Simulation summary

1. EuGa₂Se₄ (Fddd): DFT (r2SCAN) volume per atom 26 Å3/atom; vs observed: volume = 26.18 Å³/atom (diffraction)
2. YAu₂ (I4/mmm): SCAN volume per atom 20 Å3/atom
3. TlAgSe₂ (P3̄1m): PBE+D3 volume per atom 28 Å3/atom; vs observed: volume = 28.01 Å³/atom (diffraction)
4. Ag8SnSe6 (Pmn21): B3LYP (remark: it relaxed far from the starting structure) volume per atom 26 Å3/atom; vs observed: volume = 22.80 Å³/atom (diffraction)
5. CoPt₃ (Pm3̄m): BLYP volume per atom 16 Å3/atom; vs observed: volume = 14.06 Å³/atom (diffraction)
6. MnP-type PdGe (Pnma): hybrid DFT (HSE06) volume per atom 16 Å3/atom; vs observed: volume = 15.75 Å³/atom (diffraction)
7. AlB2-type ZrB₂: DFT (r2SCAN) volume per atom 10 Å3/atom; vs observed: volume = 10.18 Å³/atom (diffraction)
8. SrO₂ (I4/mmm): DFT (r2SCAN) volume per atom 14 Å3/atom; vs observed: volume = 13.76 Å³/atom (diffraction)
9. LaCuOS (P4/nmm): DFT (r2SCAN) volume per atom 17 Å3/atom; vs observed: volume = 17.00 Å³/atom (diffraction)
10. MoI₂ (Cmce): rev-vdW-DF2 volume per atom 35 Å3/atom; vs observed: volume = 34.64 Å³/atom (diffraction)
11. NbI₅ (P1̄): PBE0 volume per atom 46 Å3/atom; vs observed: volume = 37.95 Å³/atom (diffraction)
12. layered LiVO₂ (R3̄m): DFT (LDA) volume per atom 8 Å3/atom
13. PrScO3 (Pnma): DFT (PBEsol) volume per atom 13 Å3/atom; vs observed: volume = 13.01 Å³/atom (298 K, diffraction)
14. K₂PdSe₁₀ (Pbam): DFT (PBEsol) volume per atom 28 Å3/atom
15. LiFePO4 (Pnma): DFT (r2SCAN) volume per atom 10 Å3/atom; vs observed: volume = 10.41 Å³/atom (diffraction)
16. CsTa₃O₆(SeO₃)₂ (P3̄m1): HSE06+D3 volume per atom 15 Å3/atom; vs observed: volume = 15.47 Å³/atom (293 K, diffraction)
17. cadmoselite (CdSe): DFT (r2SCAN) volume per atom 29 Å3/atom; vs observed: volume = 28.05 Å³/atom (diffraction)
18. C15 NbCr2 (Fd-3m): r²SCAN+D4 volume per atom 14 Å3/atom; vs observed: volume = 14.13 Å³/atom (diffraction)
19. KNb₃O₈ (Cmcm): DFT (PBEsol) volume per atom 15 Å3/atom; vs observed: volume = 14.91 Å³/atom (diffraction)
20. α-SnSe: PBE0 volume per atom 28 Å3/atom; vs observed: SnSe (Fm-3m): volume = 27.27 Å³/atom (diffraction)
21. Ba₃Dy₂P₄S₁₆ (Pbcn): MS2 volume per atom 25 Å3/atom; vs observed: volume = 24.72 Å³/atom (293 K, diffraction)
22. CsOs2O6 (Fd-3m): r²SCAN+rVV10 volume per atom 14 Å3/atom
23. Mo5Ge3 (P63/mcm): PBE+D3 volume per atom 15 Å3/atom
24. L12 ScPt3 (Pm-3m): hybrid DFT (HSE06) volume per atom 16 Å3/atom; vs observed: volume = 15.50 Å³/atom (diffraction)
25. CsHoZnTe3 (Cmcm): vdW-DF3-opt2 volume per atom 35 Å3/atom; vs observed: volume = 35.31 Å³/atom (153 K, diffraction)
26. SbSeI (Pnma): DFT (PBEsol) volume per atom 31 Å3/atom; vs observed: volume = 31.15 Å³/atom (diffraction)
27. monoclinic HfO₂ (P2₁/c): PET-MAD (a learned potential that was trained on r²SCAN), at its own relaxed structure and not DFT's volume per atom 12 Å3/atom; vs observed: volume = 11.53 Å³/atom (diffraction)
28. CdCl2-type NiCl₂: PET-OMat (a learned potential that was trained on PBE), at its own relaxed structure and not DFT's volume per atom 22 Å3/atom; vs observed: volume = 20.31 Å³/atom (diffraction)
29. B11 TiAg: rev-vdW-DF2 volume per atom 17 Å3/atom; vs observed: TiAg (P4/mmm): volume = 17.17 Å³/atom (diffraction)
30. NdB4 (P4/mbm): rVV10 volume per atom 11 Å3/atom; vs observed: volume = 10.56 Å³/atom (diffraction)
31. tetragonal Ni₃P: r²SCAN+D3 volume per atom 10 Å3/atom; vs observed: volume = 10.98 Å³/atom (diffraction)
32. SbF3 (Ama2): PET-OMat (a learned potential that was trained on PBE), at its own relaxed structure and not DFT's volume per atom 18 Å3/atom; vs observed: volume = 16.76 Å³/atom (diffraction)